Calculated properties

- AgS2TaO7 (Cmcm, #63), (100) plane strained biaxially by +1.6%, remaining dimensions unchanged: HSE06+D3(BJ) calculated smallest direct gap 3.641 eV
- Ba5Bi2OSe (P4/mmm, #123): r2SCAN calculated smallest direct gap 0.833 eV
- InSbSSe2 (P3m1, #156), uniaxial strain ε = +0.5% along [11-20]: M05-2X calculated smallest direct gap 2.864 eV, median energy of the optical transitions 5.880 eV
- CdC2N2S2 (C2/c, #15): r2SCAN calculated smallest direct gap 2.962 eV
- Ca2ZrS2Se2 (I4/mmm, #139): N12-SX calculated smallest direct gap 0.962 eV
- MgZnSn2P4O16 (C2/m), -1.5% biaxial strain in the (001) plane: HSE06 calculated smallest direct gap 5.107 eV
- LiAgCrO4 (I-4, #82), ε = +3.6% along [001], all other strain components zero: r2SCAN calculated smallest direct gap 1.875 eV
- ScGeBiTe4, two-dimensional structure, in-plane strain: +3%, biaxial: vdW-DF2 calculated smallest direct gap 0.718 eV
- Pb4H8N2S2 (C2/c, #15), using the Sn4H8N2S2 cell parameters: HSE06 calculated smallest direct gap 2.417 eV
- Cs2NiTeO6 (P-3m1), at 12 GPa: evGW@r2SCAN calculated smallest direct gap 5.123 eV
- Cu2C2N2SeS (P3m1, #156): HLE16 calculated smallest direct gap 3.237 eV
- B6As (R-3m), +1.5% shear strain between [0001] and [11-20]: MS2 calculated smallest direct gap 3.093 eV [expt.: B6As (R-3m): smallest direct gap 3.46 eV (film, room-temperature spectroscopic ellipsometry)]
- Sr2Bi2O7 (C2/m, #12): MS2 calculated smallest direct gap 1.839 eV
- LiAg3HfTe4 (P-43m, #215): HSE06 calculated smallest direct gap 2.853 eV, hole mass (harmonic mean over directions) 0.469 m_e
- MgPb2ZnTe4 (I-4, #82): DD-r2SCANH calculated smallest direct gap 2.188 eV
- KrF3 (P21/c, #14), under 1.5 GPa: GW (G₀W₀@PBEsol) calculated smallest direct gap 6.204 eV
- LiICl2 (P63/mmc), at 2 GPa: HSE06 calculated smallest direct gap 1.774 eV, hole mass (harmonic mean over directions) 0.795 m_e, median energy of the optical transitions 9.107 eV
- C10H2F4O2S (P-1, #2), under 2 GPa: GW (G₀W₀@r2SCAN) calculated smallest direct gap 5.565 eV
- ScZrTaO6 (P42nm): GLLB-SC calculated smallest direct gap 6.114 eV
- C6BrI2N3O6 (C2, #5): HISS+SOC calculated smallest direct gap 3.417 eV
- Ag3SO4F (P-43m, #215): B3LYP calculated smallest direct gap 4.071 eV
- Rb2MgCaF6 (Fm-3m, #225): TPSSh calculated smallest direct gap 8.413 eV
- CaPbGe2O6 (Fm-3m, #225): PBEsol (remark: doubtful: the gap is so narrow that the bands may be crossed or inverted) calculated smallest direct gap 0.395 eV
- MgCd3SeTe3 (R3m, #160): B1WC calculated smallest direct gap 1.673 eV